DFT results

VAlSi30C32 (P-43m) was studied in r²SCAN+rVV10, where its net magnetic moment equals 0.00 μB/atom.
Within r²SCAN+U+rVV10, Mn23O42(AsO4)2 (R-3) is found to have a net magnetic moment of 0.95 μB/atom.
Within r2SCAN, LiCdBO3 (P-6) is found to have a net magnetic moment of 0.00 μB/atom.
Within r2SCAN, γ-Si3N4 is found to have a net magnetic moment of 0.00 μB/atom.
thallium lanthanum bismuth oxide (TlLa2BiO7) (P4122) was studied in r2SCAN, where its net magnetic moment equals 0.00 μB/atom.
Within r2SCAN, nickel platinum phosphide (Ni4Pt2P) (P4/mmm) is found to have a net magnetic moment of 0.00 μB/atom.
Within HSE06, tantalum molybdenum oxide (TaMoO4) (P-1) is found to have a net magnetic moment of 0.00 μB/atom.
Within r²SCAN+U+rVV10, TlVO3 (Pnma) is found to have a net magnetic moment of 0.00 μB/atom.
Within r²SCAN+rVV10, bismuth indium sulfide (Bi3InS6) (P21/m) is found to have a net magnetic moment of 0.00 μB/atom.
intermetallic Fe3Ga4 (C2/m) was studied in r2SCAN, where its net magnetic moment equals 0.00 μB/atom. Experiment gives it a net moment of 0.643 μB/atom (at a low temperature, from the saturation magnetisation, on a single crystal).
Within PBEsol, Sr3NTe (Pm-3m) is found to have a net magnetic moment of 0.00 μB/atom.
Within r2SCAN, manganese chromium nitride (MnCrN2) (P4/mmm) is found to have a net magnetic moment of 0.00 μB/atom.
Within r²SCANh, Mg15BeSi16As24P8 (P1) is found to have a net magnetic moment of 0.00 μB/atom.
Ti2Ta4C5 (C2/m) was studied in r2SCAN, where its net magnetic moment equals 0.00 μB/atom.
Within r2SCAN, cesium platinum silicide (CsPt8Si8) (P-1) is found to have a net magnetic moment of 0.00 μB/atom.
Within r2SCAN, MoO3 (Fdd2) is found to have a net magnetic moment of 0.00 μB/atom.